r²SCAN predicts that Y-123 (Cu3YBa2O7) has an atomic volume of 13.2 Å³ per atom. In the lab, Cu3YBa2O7 (Pmmm) shows a volume of 13.25 Å³/atom (diffraction).

r²SCAN predicts that Pd2Cu3O5 (space group P42/m) has a calculated direct gap Eg^dir of 0.51 eV.

r2SCAN+D4 predicts that GeF4 (space group I-43m) has a lattice energy of 49.3 kJ/mol.

r²SCAN predicts that LiSiON (space group Pca21) has a net magnetic moment μ of 0.00 Bohr magnetons per atom.

r²SCAN gives ThCs2O3 (space group P63/mcm) an atomic volume of 23.5 Å³ per atom.

r²SCAN predicts that CuCl2 (space group Cc) has an E_f of -0.71 eV/atom. Experimentally, CuCl2 (C2/m) has a formation enthalpy of -51.63 kcal/mol.

r²SCAN gives PdLuGe (space group Imm2) an atomic volume of 18.5 Å³ per atom.

r²SCAN predicts that VCu2TlS4 (space group P-42m) has a net magnetic moment μ of 0.00 Bohr magnetons per atom.

r²SCAN gives FeNa2SiS4 (space group I-4) a net magnetic moment μ of 0.00 Bohr magnetons per atom.

PBE gives CaIBr (space group I4/m) a net magnetic moment μ of 0.00 Bohr magnetons per atom.

rev-vdW-DF2 predicts that TaFrCl6 (space group C2/c) has a crystallographic density Dx of 4.37 g/cm^3 and a ΔE vs. competing phases of -85 meV/atom.

PBEsol predicts that CaCu5-type Ni5La has an atomic volume of 13.7 Å³ per atom. Experiment gives it a volume of 14.42 Å³/atom (diffraction).

HSE06 gives AlGaCu2S4 (space group P-4m2) a calculated electronic band gap of 2.16 eV.

the free ion's multiplets gives Na2EuScO4 (space group Cm) an effective magnetic moment of the free f ion at 300 K of 3.1 μ_B.

r²SCAN predicts that Al2Pt2Rb (space group I4/mmm) has a crystallographic density Dx of 7.42 g/cm^3, a cohesive energy of 4.46 eV/atom and a DOS(EF) of 0.425 per eV per atom.

r2SCAN+U gives Cr2RbSbO6 (space group Cmcm) a calculated direct gap Eg^dir of 3.52 eV.

r²SCAN predicts that MnVSrB6 (space group Imm2) has a G of 166 GPa and a Young's modulus of 381 GPa.

PBE predicts that Be3Ni2Tm (space group P6/mmm) has an atomic volume of 12.1 Å³ per atom.

r²SCAN predicts that Ba2TiOF6 (space group Cc) has an atomic volume of 15.4 Å³ per atom. Measurements on it find a volume of 15.49 Å³/atom (diffraction).

PBE gives CuMnAs (space group Pnma) an E_f of -0.03 eV/atom.

r2SCAN+rVV10 gives ordered Mg0.8Cd0.2S (space group I4/m) a net magnetic moment μ of 0.00 Bohr magnetons per atom.

PBEsol+DMFT at 600 K, paramagnetic predicts that Rb2FeCl4 (space group I4/mmm) (double counting: following, kelvin: 600) has a paramagnetic bandgap Eg calculated with DMFT of 4.0 eV, a maximum persistent local moment μ_loc (one Cartesian component, paramagnetic DMFT) of 3.9 μ_B and a largest unscreened (instantaneous) local moment along one axis within DMFT of 3.88 μ_B.

r2SCAN+D4 gives C3H2N2Cl4 (space group Cm) a net magnetic moment μ of 0.00 Bohr magnetons per atom.

HSE06 predicts that Ag3PO4 (space group Cm) has a calculated direct gap Eg^dir of 2.12 eV.

r2SCANh predicts that TaNaN2 (space group R-3m) has a calculated direct gap Eg^dir of 2.85 eV, a crystallographic density Dx of 8.14 g/cm^3 and a ΔE vs. competing phases of -168 meV/atom.

r2SCAN+rVV10 gives RuBiSe (space group P21/c) a crystallographic density Dx of 10.28 g/cm^3, a ΔE vs. competing phases of -43 meV/atom and a cohesive energy of 4.30 eV/atom.

r2SCAN+D4 predicts that RhTeI (space group P3m1) has an E_f of -0.39 eV/atom.

r²SCAN predicts that MnGe (space group P63/mmc) has a largest atomic magnetic moment of 3.32 μ_B, a magnetization of 1.10 T and an absolute value of the spin polarization at EF of 25 %. In the lab, MnGe (B20 cubic, P213) shows an ordered moment of 1.83 μB (for Mn, 10 K, neutron powder diffraction). In the lab, MnGe (B20, P213) shows a saturation moment per atom of 0.95 μB (in a saturating field, 5 K, approximate; field-induced technical saturation above about 13 T, helimagnet, magnetization curves).

r²SCAN gives Co6Fe3Pr2Si9 (space group I4/mmm) a K0 of 174 GPa.

optB86b-vdW gives Sn3ICl5 (space group Amm2) a net magnetic moment μ of 0.00 Bohr magnetons per atom.

r²SCAN gives Au3AgY3Lu (space group R-3m) (without spin polarization) a crystallographic density Dx of 10.40 g/cm^3, a cohesive energy of 4.50 eV/atom and a DOS(EF) of 0.54 per eV per atom.

r²SCAN gives Al3Pa (space group Pm-3m) an atomic volume of 19.7 Å³ per atom.